DFT results

According to r2SCAN, the (111) surface plane of CrRuP (space group Pnma) has a surface energy of 2.1 J/m².
According to r2SCAN, RbPO3 (space group Cmcm) has a formation energy of -2.3 eV per atom. Measurements on RbPO3 (P21/c) find a formation enthalpy of -1237 kJ/mol (298.15 K, National Bureau of Standards evaluation of decomposition pressures).
According to r2SCAN, MnCo5Al6 (space group Cmmm) has a magnetic moment of 0.1 μB per atom.
According to r2SCAN, LaMo3N5 (space group Pm) has a density of 7.44 g/cm³, an energy above competing phases of 18 meV/atom, a cohesive energy of 5.85 eV/atom and a states at Fermi level of 0.29 per eV per atom.
At the r2SCAN+U level, Y2O3 (space group R-3) (treated as non-magnetic) shows a density of 5.00 g/cm³. In the lab, Y2O3 (Ia-3) shows a density of 5.01 g/cm³ (theoretical density).
According to r2SCAN+U, Cu2FeAlO5 (space group P-1) has a volume of 10 Å³ per atom.
According to r2SCAN+rVV10, Mn4SiTe2 (space group I4/mmm) has a bulk modulus of 28 GPa.
At the r2SCAN level, beta-V2N (space group P-31m) shows a bulk modulus of 287 GPa.
At the r2SCAN level, HfZr8Os3B12 (space group Pmmm) shows a shear modulus of 181.5 GPa and a Young's modulus of 434 GPa.
At the r2SCAN level, YCoNi4 (space group F-43m) shows a volume of 13 Å³ per atom.
According to r2SCAN+U, Li2Ni5MnO8 (space group Immm) has a density of 5.70 g/cm³ and an energy above competing phases of 20 meV/atom.
At the r2SCAN level, ReMnGe2 (space group P2_1/c) shows a largest atomic moment of 3.28 μB, a magnetisation of 0.00 T, a size of the spin polarisation at Fermi level of 0.00 % and a lead of parallel spins over the best other order of -7 meV per magnetic atom.
According to HSE06, YAg3PdO4 (space group Cmce) has a theoretical least direct gap of 1.59 eV and a density of 7.34 g/cm³.
At the r2SCAN level, HoTi3Sn (space group P-3) shows a density of 5.83 g/cm³, an energy above competing phases of 315 meV/atom and a states at Fermi level of 0.91 per eV per atom.
According to r2SCAN+D4, Hf2Te (space group P-3m1) has a density of 11.38 g/cm³, an energy above competing phases of 173 meV/atom and a states at Fermi level of 0.37 per eV per atom.
According to HSE06, GaRuO4 (space group P-42_1m) has a magnetic moment of 0.0 μB per atom.
According to r2SCAN, Ba2OsC2 (space group P-3m1) has a density of 6.77 g/cm³, an energy above competing phases of 122 meV/atom, a cohesive energy of 5.45 eV/atom and a states at Fermi level of 0.28 per eV per atom.
According to r2SCAN+rVV10, CaLaYPo4 (space group Cm) has a bulk modulus of 27 GPa.
At the r2SCAN level, YHf3N5 (space group P6_3/mmc) shows a density of 9.66 g/cm³, an energy above competing phases of 115 meV/atom and a cohesive energy of 7.04 eV/atom.
At the r2SCAN level, MgSn(AsO4)2 (space group C2/m) shows a shear modulus of 53 GPa and a Young's modulus of 130 GPa.
At the r2SCAN+U level, Bi12NiO20 (space group C2) shows a gain of a spin spiral over the lowest collinear order of 0.0 meV per magnetic atom, a share of a twist's cost that competing couplings take away of 165 %, an angle from collinear of the spiral's nearest spins that turn of 0.00 ° and a twist of the spin spiral of 0 ° per nm.
According to r2SCAN+U, Li3CoMnAlMo2O8 (space group C222) has a density of 5.18 g/cm³ and an energy above competing phases of 59 meV/atom.
At the r2SCAN+rVV10 level, Zn2OS (space group P4_12_12) shows a magnetic moment of 0.0 μB per atom.
According to r2SCAN, Cr25Ge3 (space group P-4m2) has a volume of 13 Å³ per atom.